[SevenNet-0+D3(BJ) (machine-learned potential)] Bi₂ScSbSe₂Te₄ [Pm]: formation enthalpy = -0.56 eV/atom
[WC] Ru₃WSi₄ [R3]: computed bandgap = 0.00 eV
[r²SCANh] LuHfNO2 [I212121]: computed smallest valence-to-conduction band gap at the same k-point = 4.173 eV
[HSE06 hybrid DFT] Al₃P₂As [P3m1], +1.5% uniaxial strain parallel to [11̄00]: computed smallest valence-to-conduction band gap at the same k-point = 3.128 eV
[SevenNet-l3i5 (machine-learned potential)] NiTiC [P6̄2m]: formation enthalpy = -0.34 eV/atom
[LAK] Sc₄PS₃ [Pm3̄m] (remark: doubtful: it includes the strain energy of another functional's geometry): mixing energy relative to ScS and ScP in the Fm3̄m structure = -43.06 meV/atom
[r2SCAN meta-GGA] AlIn₂MgSr [I4̄m2]: a = 4.602 angstrom, unit-cell edge length c = 12.40 angstrom, ρ = 4.659 g/cc, average nearest-neighbor distance = 2.984 angstrom
[HSE06+D3(BJ)] ordered GaSe₀.₅S₀.₅ [R3m], -0.5% uniaxial strain parallel to [11̄00] (remark: without LO-TO splitting): highest optical phonon frequency at Γ = 360 cm^-1; vs experiment: unstrained GaSe0.5S0.5 (alloy, layered hexagonal, P63/mmc): highest zone-centre phonon = 340 cm⁻¹ (Raman spectroscopy)
[GGA-PBEsol] RbSbO₂ [C2/c]: volume = 20.7 Å³/atom
[r²SCAN+D3(BJ)-ATM] Cs₂H₂SeS [Pm] (remark: doubtful: it includes the strain energy of another functional's geometry): mixing energy relative to CsHS and CsHSe in the P21/m structure = 3.047 meV/atom
[rSCAN] FeCeGe₃ [I4mm], +1% uniaxial strain parallel to [001]: volume = 18.0 Å³/atom
[GGA-PBEsol] Ga₂In₃As₄Sb [R3m], pressurized to 1.5 GPa: volume = 26.5 Å³/atom